Sc2Ge2Se5 (P-3m1, #164)
functional: DFT (LDA)
heat of formation: -1.03 eV atom⁻¹

Fe5BSi2 (I4/mcm, #140)
functional: DFT-PBE
heat of formation: -0.35 eV atom⁻¹

PbHgAuSb2 (Cm, #8)
functional: PET-MAD-S 1.6 (machine-learned potential)
remark: without LO-TO splitting
ω_max(Γ): 168 cm^-1

SnHf2SiO8 (I-4m2, #119)
functional: DFT-PBE
hole eff. mass (directional harmonic avg.): 3.618 m0

Hf2Ba2O5S (I4/mmm, #139)
functional: DFT-PBE
average electron effective mass: 0.43 m0

Ni3Pd3CoMn (P4mm, #99), -1% strain applied along the [001] axis
functional: DFT-PBE
density of states within about 0.2 eV of the Fermi energy: 1.107 states/eV per atom
spin polarisation near the Fermi level: -65.04 %
largest atomic spin magnetic moment: 3.583 Bohr magnetons
strain-induced change in total energy: 0.488 meV per atom
tension-positive uniaxial stress: -1.117 GPa

Zn2YLaCs2Te6 (C2/m, #12), +1% strain applied along the [001] axis
functional: DFT-PBE
volume: 39.3 Å^3/atom

ZrNiF6 (Fm-3m, #225)
functional: DFT-PBE
G_Hill: 35.02 GPa
Hill-averaged Young's modulus: 92.28 GPa
second-order elastic constant C11: 197.6 GPa
second-order elastic constant C12: 27.65 GPa
second-order elastic constant C44: 17.46 GPa
largest atomic spin magnetic moment: 1.735 Bohr magnetons

PdCo4Fe5 (P4/mmm, #123), +1% (001) biaxial strain
functional: DFT (r2SCAN)
density of states within about 0.2 eV of the Fermi energy: 0.328 states/eV per atom
spin polarisation near the Fermi level: -25.75 %
largest atomic spin magnetic moment: 3.291 Bohr magnetons

ZrTiS4 (P-4m2)
functional: DFT-PBEsol
remark: doubtful: the gap is so narrow that the bands may be inverted
average electron effective mass: 0.10 m0

PdPtCo2 (Pmmm, #47), antiferromagnetic order between adjacent (001) planes
functional: DFT-PBE
unit-cell parameter a: 2.706 Å
b lattice parameter: 3.668 Å
cell parameter along the c axis: 5.389 Å
calculated density: 13.02 g/cm³
average nearest-neighbour interatomic distance: 2.642 Å

nitratine (sodium nitrate) (R-3c, #167), external pressure of 3 GPa
functional: DFT (LDA)
volume: 10.6 Å^3/atom
experimental value: NaNO3 (R-3c) at ambient pressure: volume 12.28 Å³/atom (diffraction)

silicon-XII
functional: DFT-PBEsol
unit-cell parameter a: 9.365 Å
cell parameter along the c axis: 5.604 Å
calculated density: 2.630 g/cm³
average nearest-neighbour interatomic distance: 2.359 Å
experimental value: Si (Fd-3m): density 2.33 g/cm³ (bulk)

Al8Se5S3 (P3m1, #156)
functional: PET-OMat-S+D3(BJ) (machine-learned potential)
lowest zone-center optical phonon frequency (negative if imaginary): 16.05 cm^-1

Hf3Au4 (R-3)
functional: optB86b-vdW
density of states within about 0.4 eV of the Fermi energy: 0.826 states/eV per atom

InAlP2 (R3m), -1% biaxial strain in the (0001) plane
functional: HSE03
computed energy gap: 1.62 eV
experimental value: Al0.5In0.5P (alloy, F-43m): smallest direct gap 2.69 eV (film, 5 K)

Ti3SnS8, sheet
functional: HSEsol
EA: 6.11 eV

TiBiRu2O6 (R3), +2% biaxial strain in the (11-20) plane
functional: DFT-PBEsol
magnetic moment per atom: 0.09 μB/atom

Zn3PBi (Pmm2, #25), +2.4% (001) biaxial strain
functional: DFT-PBEsol
volume: 21.9 Å^3/atom

chalcopyrite CuGaSe2 (I-42d), at 6 GPa
functional: WC
volume: 20.3 Å^3/atom
experimental value: CuGaSe2 (I-42d) at ambient pressure: volume 21.76 Å³/atom (293 K, diffraction)

AgAsSe2 (R-3m)
functional: DFT-PBEsol
volume: 20.6 Å^3/atom
experimental value: volume 22.54 Å³/atom (diffraction)

Bi2Y2AsCl (P3m1, #156)
functional: optB88-vdW
remark: doubtful: it includes the strain energy of another functional's geometry
heat of formation: -0.83 eV atom⁻¹

MgCaNCl (I-4m2, #119)
functional: DFT (r2SCAN)
remark: doubtful
hole eff. mass (directional harmonic avg.): 3.004 m0

Zn2SeTe (R3m), -1% biaxial strain in the (0001) plane
functional: DFT-PBE
strain-induced change in total energy: 1.901 meV per atom
⟨σ_∥⟩ (tension positive): -1.047 GPa

Na2LiS3 (Amm2), at 1.5 GPa
functional: DFT-PBE
d_max from S to its first coordination shell: 2.175 Å
ΔV/V: -4.689 %

fluorite-type cobalt disilicide, under biaxial strain of +1.6% in the (001) plane, other dimensions fixed
functional: PET-MAD-S 1.6 (machine-learned potential)
remark: without LO-TO splitting
ω_max(Γ): 296 cm^-1

AlBP2 (P3m1, #156)
functional: DFT-PBE
calculated density: 2.568 g/cm³
average nearest-neighbour interatomic distance: 2.093 Å
unit-cell parameter a: 3.519 Å
cell parameter along the c axis: 6.015 Å
P-site bond distance averaged over the first neighbor shell: 2.150 Å

ZrTaTi2Si4 (Pmm2), at 12 GPa
functional: DFT-PBEsol
volume: 14.3 Å^3/atom

Zn2Cd2S3Se (P3m1, #156), under biaxial strain of +1.5% in the (0001) plane, other dimensions fixed
functional: Stillinger-Weber (force field)
lowest zone-center optical phonon frequency (negative if imaginary): 28.77 cm^-1

Mn2CuCdSb2 (R3m)
functional: PET-OMat-S (machine-learned potential)
volume: 22.1 Å^3/atom

BiFeSrBaO6 (F-43m, #216)
functional: DFT-PBEsol
remark: not the ground state
magnetic moment per atom: 0.30 μB/atom

wurtzite cadmium sulfide (P63mc, #186)
functional: DFT (r2SCAN)
computed energy gap: 1.70 eV
experimental value: band gap 2.42 eV (wurtzite, at Γ)